First-principles data

As measured, Ca1 Mg1 Si1 (Pnma) has a = 7.475, b = 4.427, c = 8.315 Å (296 K, diffraction, on the paper's own axes). With DFT-PBEsol, we obtain for Ca1 Mg1 Si1 (space group Pnma, orthorhombic) (-1.5% equibiaxial strain in (001)) a unit cell dimension a of 7.280 Å, a b-axis length of 4.340 Å, a c of 8.306 Å, a mass density of 2.340 g/cm3, an average nearest-neighbour interatomic distance of 2.827 Å and a minimum first-shell distance around Ca of 3.062 Å.
With DFT-PBEsol, we obtain for Cr3 Mo1 O8 (space group P2/m, monoclinic) a unit cell dimension a of 4.514 Å, a b-axis length of 2.879 Å, a c of 9.024 Å, a mass density of 5.381 g/cm3, an average nearest-neighbour interatomic distance of 1.891 Å and a conventional unit-cell parameter β of 90.89 deg.
Calculations on Ba1 Hf1 O6 Sn1 Sr1 (space group P4/mmm, tetragonal) with DFT-PBEsol yield a ΔH$_{f}$ of -2.92 eV/atom.
Calculations on Si1 Ti1 (space group Cmmm, orthorhombic) with DFT-PBEsol yield a mean atomic volume of 14.2 Å³/atom.
With DFT-r2SCAN, we obtain for K4 Ni2 O5 Rb2 (space group P4$_{2}$/mnm, tetragonal) a net spin moment of 0.00 μB per atom.
Calculations on Cu4S3Se (space group P3m1) (at 3 GPa) with DFT-PBEsol yield an electronic density of states near the Fermi level (within about 0.2 eV) of 0.696 states/eV per atom.
Calculations on Pb2 S1 Se1 (space group P4/mmm, tetragonal) with DFT-PBE yield a mass density of 7.639 g/cm3, an average nearest-neighbour interatomic distance of 3.055 Å, a unit cell dimension a of 4.324 Å, a c of 6.109 Å and a closest interatomic contact involving lead of 3.055 Å.
With PET-OMat-S (machine-learned potential), we obtain for Hf2 N4 Ti1 Zr1 (space group Cm, monoclinic) (+1.6% equibiaxial strain in (001)) an energy relative to the unstrained structure of 8.182 meV atom⁻¹ and an average in-plane normal stress (+ tensile, − compressive) of 7.090 GPa.
With DFT (LDA), we obtain for Co3 Ge2 Hf3 Si1 (space group P-6, hexagonal) (in the unit cell of Ti$_{3}$Co$_{3}$Ge$_{2}$Si) an electronic density of states near the Fermi level (within about 0.2 eV) of 0.602 states/eV per atom.
With DFT-PBEsol, we obtain for C1 La1 N1 (space group C2/m, monoclinic) (remark: doubtful: the cell isn't fully relaxed) a mean atomic volume of 16.3 Å³/atom.
Calculations on Bi1 Nb2 S4 Sb1 (space group P-3m1, trigonal) (-0.5% equibiaxial strain in (0001)) with PET-OMat-S (machine-learned potential) yield an energy relative to the unstrained structure of 0.703 meV atom⁻¹ and an average in-plane normal stress (+ tensile, − compressive) of -1.047 GPa.
With MACE-MPA-0 (machine-learned potential), we obtain for Al1 Ga1 Sb2 (space group P-4m2, tetragonal) an energy relative to the Cm phase of 1.01 meV atom⁻¹.
Calculations on Al1 N4 Sc1 Y2 (space group P2/m, monoclinic) with PET-MAD-S 1.6 (machine-learned potential) yield a G$_{H}$ of 111.0 GPa, a modulus of elasticity (Hill average) of 274.9 GPa, a Poisson's ratio (Hill) of 0.238, a longitudinal sound speed in the polycrystalline material of 7.905 km s⁻¹, a polycrystalline shear wave velocity of 4.637 km s⁻¹ and a θ$_{D}$ from elastic constants of 663.2 K.
With DFT-HSE06, we obtain for SeBr4 (space group P212121) a calculated minimum direct energy gap of 2.223 eV.
Calculations on Gd1 Ge2 Hf2 (space group I4/mmm, tetragonal) with DFT-PBE yield a mass density of 10.00 g/cm3, an average nearest-neighbour interatomic distance of 2.770 Å, a unit cell dimension a of 4.232 Å, a c of 12.22 Å and an average distance from the Hf site to its 4 nearest neighbors of 2.773 Å.
With DFT-PBEsol, we obtain for L10 NiCu (space group P4/mmm) (+4.5% biaxial strain in the (100) plane) (remark: doubtful) an electronic density of states near the Fermi level (within about 0.2 eV) of 1.212 states/eV per atom.
Measurements on Nb1 O8 Rb3 (I-42m) find a = 7.061, c = 8.063 Å (single crystal, single-crystal X-ray diffraction). With DFT-r2SCAN, we obtain for Nb1 O8 Rb3 (space group I-42m, tetragonal) a unit cell dimension a of 7.099 Å, a c of 7.966 Å, a mass density of 3.949 g/cm3 and an average nearest-neighbour interatomic distance of 1.862 Å.
With DFT-PBEsol, we obtain for Al10 Mo1 W1 (space group P312, trigonal) (+1% equibiaxial strain in (0001)) a mean atomic volume of 15.4 Å³/atom.
With DFT-PBE, we obtain for Mg1 O6 Zn5 (space group Cm, monoclinic) an orientationally averaged effective hole mass (harmonic average) of 0.610 m₀, a G$_{H}$ of 41.72 GPa, a modulus of elasticity (Hill average) of 112.8 GPa, a Poisson's ratio (Hill) of 0.352 and a longitudinal sound speed in the polycrystalline material of 6.037 km s⁻¹.
With DFT (LDA), we obtain for Al1 B3 P4 (space group Imm2, orthorhombic) (remark: doubtful) an electronic density of states near the Fermi level (within about 0.2 eV) of 0.052 states/eV per atom.
Calculations on In2GaSb3 (space group P3m1) with DFT-PBE yield a ΔH$_{f}$ of -0.12 eV/atom.
Calculations on Ge1 O6 Si1 Sn1 (space group P2, monoclinic) with DFT-PBE yield a mean atomic volume of 17.8 Å³/atom.
Calculations on Si4CGe3 (space group Amm2) (+1.6% uniaxial strain along [010], other dimensions held) with DFT-PBEsol yield an average nearest-neighbour interatomic distance of 2.177 Å, a minimum first-shell distance around Si of 2.003 Å and a longest Si–X distance (X = first-shell neighbor) of 2.318 Å.
Experiment gives unstrained Cd1 S1 (phase not stated) an electron mass of 0.2 m_e (isotropic). Calculations on Cd1 S1 (space group P6$_{3}$mc, hexagonal) (+1% equibiaxial strain in (10-10)) with GLLB-SC yield an average electron effective mass of 0.17 m₀.